Simulation summary

optB86b-vdW run on beta-GaSe (P63/mmc, #194) finished: volume = 25.0 Å³/atom [measured: volume = 24.13 Å³/atom (diffraction)]